First-principles data

Compound; Symmetry; System; Theory; Result; measured
SrLaCu4; Pmmm; -; DFT-r2SCAN; mean E_vac for a set of vacancies 1.18 eV; -
spinel CoCr2O4; Fd-3m; -; r2SCAN+rVV10; mean atomic volume 10.2 Å^3/atom; volume 10.34 Å³/atom (diffraction)
Rh4Be3Si; I4/mmm; -; DFT-r2SCAN; total magnetic moment per atom 0.00 μ_B/atom; -
YHfN2; R-3m; (10-14) surface; DFT-r2SCAN; E_ads(F) from r2SCAN -2.616 eV; -
CsInI2; P2_1/m; -; r2SCAN+rVV10; enthalpy of formation -1.13 eV per atom; -
GdAlF6; Fm-3m; -; r2SCAN+U ΔSCF, scaled to measurement; estimated E_abs (Ce³⁺, lowest 4f→5d) 4.53 eV; -
SrZrSe3; Pnma; -; HSEsol; "calculated smallest direct gap 0.62 eV; calculated band gap with SOC 0.56 eV; calculated density 5.50 g/cm^3; decomposition energy (negative if stable) 8 meV per atom"; -
CaAl4; I4/mmm; (101) slab; r2SCAN+rVV10; E_surf 0.97 J m⁻²; -
Ba16FeGe15Si16; R3; -; r2SCANh; mean atomic volume 26.6 Å^3/atom; -
Fe3Ir8; C2/m; (31-2) surface; DFT-r2SCAN; E_surf 2.34 J m⁻²; -
Be4TeO7; F-43m; -; HSE06 with spin-orbit coupling where it matters, over all directions; average electron effective mass 0.35 mₑ; -
Si2(CN2)N2; C2; without spin polarization; DFT-r2SCAN; mean atomic volume 12.9 Å^3/atom; -